Computed values

[HSE] Mg2HfTiIr2Zn2 in P-4m2: volume = 16 Å³/atom
[r²SCAN] ScGa2AlN4 in I-4: volume = 12 Å³/atom
[SG4] MgHg₃SSe₃ in P3m1, #156: volume = 27 Å³/atom
[BLYP] Ca2HgO3 in Immm: volume = 15 Å³/atom
[SevenNet-0 (machine-learned potential)] La₂AuCdSi₂ in P-6m2, #187: volume = 25 Å³/atom
[PET-OMAD-S (machine-learned potential)] In₂BAl₅N₈ in Cm, #8: volume = 11 Å³/atom
[HSE] indium vanadate in Cmcm, #63, (001) plane strained biaxially by +1%: volume = 14 Å³/atom; vs experiment: unstrained InVO4 (Cmcm): volume = 13.53 Å³/atom (diffraction)
[PET-OMat-S (machine-learned potential)] fcc copper, -1.5% [001] uniaxial strain: volume = 12 Å³/atom; vs experiment: unstrained Cu (Fm-3m): volume = 11.81 Å³/atom (diffraction)
[PET-OMat-S (machine-learned potential)] V₂MoGe₂Si₄ in C2, #5, pressurized to 6 GPa: volume = 13 Å³/atom
[WC] Re₃MoO₁₂ in Pmmm, #47: volume = 13 Å³/atom
[r²SCAN] PdLi8 in I4/mmm (remark: doubtful): volume = 17 Å³/atom
[EAM (force field)] Co6AgCu in C2/m: volume = 12 Å³/atom
[vdW-DF2] LaV₂O₆ in C2/m, #12, (010) plane strained biaxially by -1.5%: volume = 16 Å³/atom
[r²SCAN+SOC] HfPd₂In in P4/mmm, #123, -1.5% [100] uniaxial strain: volume = 18 Å³/atom
[SevenNet-l3i5 (machine-learned potential)] Cd₂CoSn in P6₃/mmc, #194: volume = 19 Å³/atom
[MACE-MPA-0 (machine-learned potential)] La₂Cd₂Ge in Cmcm, #63, +1.5% [100] uniaxial strain: volume = 29 Å³/atom
[GGA-PBEsol] SnPbSeTe in Pmmm, at 2 GPa: volume = 29 Å³/atom
[r²SCAN+rVV10] WZn12 in Im-3: volume = 15 Å³/atom
[r²SCAN+SOC] Y₃In₅ in Cmmm, #65: volume = 26 Å³/atom
[r²SCAN] Ca₂SnS₂Se₂ in I4/mmm, #139: volume = 26 Å³/atom
[r²SCAN+D3(BJ)] C8H8O2Te2 in P-1, at 6 GPa: volume = 9 Å³/atom
[GGA-PBEsol] Rh₂Pd₃ in R-3m, #166: volume = 14 Å³/atom
[r²SCAN] vanadium dioxide(R), +1.2% [110] uniaxial strain: volume = 10 Å³/atom; vs experiment: unstrained VO2 (P42/mnm): volume = 9.77 Å³/atom (diffraction)
[PET-MAD-S 1.6 (machine-learned potential)] Zr₂Ti₂Ru₃N₇ in R3m, #160: volume = 10 Å³/atom
[r²SCAN] MgCuGaTe₃ in Cm, #8: volume = 29 Å³/atom
[r²SCAN+D3(BJ)] TiSnSe2Te2 in P2/m: volume = 27 Å³/atom
[LDA] SnGe₄S₃Te₂ in R3m, #160, (0001) plane strained biaxially by +0.8% (remark: doubtful: it relaxed to a cell whose proportions differ from the given one's by over 8%): volume = 23 Å³/atom
[r²SCAN] Zr₅BSn₃ in P6₃/mcm, #193, -1% [1-100] uniaxial strain: volume = 20 Å³/atom
[HSE06+D3(BJ)] monoclinic carbon tetrabromide, pressurized to 2 GPa: volume = 25 Å³/atom; vs experiment: CBr4 (C2/c) at ambient pressure: volume = 31.88 Å³/atom (diffraction)
[GGA-PBEsol] CdSnZn₂Te₄ in I-4, #82, (001) plane strained biaxially by +1.5%: volume = 33 Å³/atom
[CHGNet 0.3.0 (machine-learned potential)] Fe₃CoMn₂ in C2/m, #12, (001) plane strained biaxially by -1.6%: volume = 10 Å³/atom
[r²SCAN] FeSi-type ruthenium monosilicide in P2₁3, #198, (111) plane strained biaxially by +0.75%: volume = 13 Å³/atom